First-principles data

Q: What does PBE give for cubic fluorite tin dioxide?
A: The volume per atom is 11.3 Å3/atom.
Measurements on SnO2 (P42/mnm) find a volume of 11.92 Å³/atom (diffraction).

Task: estimate the LDA result for Hg2GeSe4 (space group I-4) (+1% biaxial strain in the (100) plane).
Answer: volume per atom 25.4 Å3/atom
Experimentally, unstrained Hg2GeSe4 (I-4) has a volume of 25.87 Å³/atom (150 K, diffraction).

Q: What does r²SCAN give for TiPtSi<sub>2</sub> (space group Pmma)?
A: The volume per atom is 14.8 Å3/atom.

Q: What does PET-OMat-S+D3(BJ) (machine-learned potential) give for MgCdSSe (space group R3m) (+0.75% uniaxial strain along [11-20])?
A: The volume per atom is 25.5 Å3/atom.

Task: estimate the Stillinger-Weber (force field) result for Zn<sub>4</sub>SeTe<sub>3</sub> (space group Pm).
Answer: volume per atom 26.9 Å3/atom

Q: What does PBEsol give for Na2TaO3 (space group C2/m)?
A: The volume per atom is 11.7 Å3/atom.

Task: estimate the r²SCAN result for GeSi<sub>7</sub>C<sub>8</sub> (space group Cm).
Answer: volume per atom 10.5 Å3/atom

Task: estimate the PBE result for VWO5 (space group Pmm2).
Answer: volume per atom 12.9 Å3/atom

Q: What does PBEsol+D3(BJ) give for silver selenide (space group Pn-3m)?
A: The volume per atom is 28.1 Å3/atom.
In experiments on Ag2Se (P212121), the volume is 19.80 Å³/atom (diffraction).

Task: estimate the PBE result for Pb<sub>2</sub>HfZrO<sub>6</sub> (space group R3m) (+1.2% biaxial strain in the (11-20) plane).
Answer: volume per atom 15.1 Å3/atom

Task: estimate the rVV10 result for ScPbPBr<sub>2</sub> (space group P-6m2) (at 3 GPa).
Answer: volume per atom 32.1 Å3/atom

Task: estimate the PET-OMat-S (machine-learned potential) result for CsCl-type AuLi (space group Pm-3m).
Answer: volume per atom 15.2 Å3/atom

Task: estimate the CHGNet 0.3.0 (machine-learned potential) result for WNb<sub>2</sub>C<sub>3</sub> (space group P-3m1) (at 10 GPa).
Answer: volume per atom 10.7 Å3/atom

Task: estimate the PW91 result for MgScGaSnN4 (space group Pm) (+1.2% biaxial strain in the (100) plane).
Answer: volume per atom 14.1 Å3/atom

Task: estimate the MACE-MPA-0 (machine-learned potential) result for KScHf2O6 (space group Pmm2).
Answer: volume per atom 14.5 Å3/atom

Q: What does Tersoff (force field) give for Ge<sub>2</sub>Si (space group P3m1) (+3% biaxial strain in the (0001) plane)?
A: The volume per atom is 22.8 Å3/atom.

Task: estimate the PBE result for Ni<sub>2</sub>Pd<sub>4</sub>Ge<sub>2</sub>Si (space group Pm).
Answer: volume per atom 14.3 Å3/atom

Task: estimate the PBE result for LuCo<sub>4</sub>As<sub>2</sub> (space group Pmn2<sub>1</sub>).
Answer: volume per atom 13.6 Å3/atom

Task: estimate the PBEsol result for CoVO<sub>4</sub> (space group Cmmm).
Answer: volume per atom 9.0 Å3/atom

Task: estimate the r²SCAN result for ZnCo<sub>2</sub>Ge (space group Fm-3m) (remark: doubtful).
Answer: volume per atom 11.5 Å3/atom

Task: estimate the PBEsol result for TlGaPAs (space group Pmm2).
Answer: volume per atom 24.8 Å3/atom

Task: estimate the MACE-MPA-0 (machine-learned potential) result for Na2H2SbI (space group Pm) (remark: doubtful: it relaxed to a cell whose proportions differ from the given one's by over 8%).
Answer: volume per atom 24.9 Å3/atom

Q: What does PET-OMAD-S (machine-learned potential) give for orthorhombic germanium monosulfide?
A: The volume per atom is 19.7 Å3/atom.
When GeS (Pnma) is measured, the volume is 20.54 Å³/atom (diffraction).

Q: What does PBEsol give for ScAlN<sub>2</sub> (space group P4/mmm)?
A: The volume per atom is 9.9 Å3/atom.